First-principles data

* VMo3S7Se in P3m1, cell parameters taken from NbMo3S7Se: rVV10 bulk elastic modulus 47 GPa
* ordered CuAlSe1.75S0.25 in Imm2: AK13 calculated smallest direct gap 1.889 eV
* Pb3HfTi2O9 in P4/mmm, at 1.5 GPa: DFT (LDA) calculated smallest direct gap 1.571 eV
* Mn6ZnSn in Pm, pressurized to 4 GPa: DFT-r2SCAN (remark: doubtful: the cell isn't fully relaxed) magnetic moment per atom 0.0 Bohr magnetons per atom
* MgLuAg2 in P4/mmm: DFT-PBEsol Debye temperature from elastic constants 229.0 K
* Sc4C2SbAs in P-6m2: PET-MAD-S 1.6 (machine-learned potential) (remark: without LO-TO splitting) maximum zone-center phonon frequency (no LO-TO splitting) 522 cm⁻¹
* FePdNi in C2/m: DFT-r2SCAN magnetic moment per atom 1.4 Bohr magnetons per atom
* AlNbC2 in P4/mmm: MACE-MPA-0 (machine-learned potential) bulk elastic modulus 220 GPa
* Be2Zn3Se3Te2 in Cm: DFT-r2SCAN (remark: doubtful) direction-averaged hole mass mh (harmonic mean) 0.467 m0
* BaHfN2O8 in P-3: HSE06+BSE exciton binding energy (lowest direct state) 1.249 eV, lowest bright exciton energy 5.012 eV, n_BSE(589 nm) 1.904
* C6H6O4 in P2_1, pressurized to 2 GPa: r2SCAN+D3(BJ)-ATM me* 1.99 m0
* PtPdAuGa in P4mm: DFT-r2SCAN bulk elastic modulus 180 GPa
* C5N4 in R3c, +2% (11-20) biaxial strain: HSE06+BSE exciton binding energy (lowest direct state) 3.420 eV, lowest bright exciton energy 5.422 eV, photon energy at which the absorption coefficient reaches 10 μm⁻¹ 5.304 eV, optical reflectance for 589 nm light 5.951 %, refractive index at 589 nm 1.645
* Bi3Sb2Se in Immm: DFT-r2SCAN bulk elastic modulus 57 GPa
* Pb2Ge3HgTe6 in C2/m: DFT-r2SCAN density 7.458 g/cm^3, mean nearest-neighbour (NN) spacing 3.007 Å, lattice parameter a 19.38 Å, unit-cell edge length b 4.362 Å, unit-cell edge length c 8.671 Å, angle β between the conventional lattice vectors a and c 103.8 °
* Mg7MnO8 in P4/mmm: LDA+U magnetic moment per atom 0.3 Bohr magnetons per atom
* Hf4C3Se in Cmmm: LDA (VWN) density of states N(E) averaged over approximately EF ± 0.2 eV 0.261 states/eV per atom
* Be2Zn3S5 in R3m, +2.4% uniaxial strain along [0001], other dimensions held: DFT-HSE06 calculated smallest direct gap 3.713 eV
* C7H5NS5 in P-1, uniaxial strain ∥ [100]: -1.5%, transverse dimensions constant: HSE06+D3(BJ) calculated band gap 1.7 eV
* Na2LiGaF6 in Fm-3m: DD-r2SCANH calculated smallest direct gap 12.24 eV
* magnesium metagermanate in P4mm: SevenNet-l3i5+D3(BJ) (machine-learned potential) (remark: without LO-TO splitting) maximum zone-center phonon frequency (no LO-TO splitting) 758 cm⁻¹; vs measured: MgGeO3 (R-3): highest zone-centre phonon = 719 cm⁻¹ (powder, 293 K, Raman spectroscopy)
* Cu2ZrTe3 in Imm2, pressurized to 2 GPa: DFT-r2SCAN calculated smallest direct gap 0.627 eV
* Zr2PtS2Se4 in P3m1: r2SCAN+rVV10 V/N 23 Å^3/atom
* FeSb2O6 in P-31m: DFT-r2SCAN C13 63.89 GPa, C33 162.1 GPa, C44 53.48 GPa, max. atomic spin moment ms 3.746 Bohr magnetons, Voigt-Reuss-Hill Poisson ratio ν_VRH 0.299, longitudinal wave speed cL in a polycrystal 5.884 km/s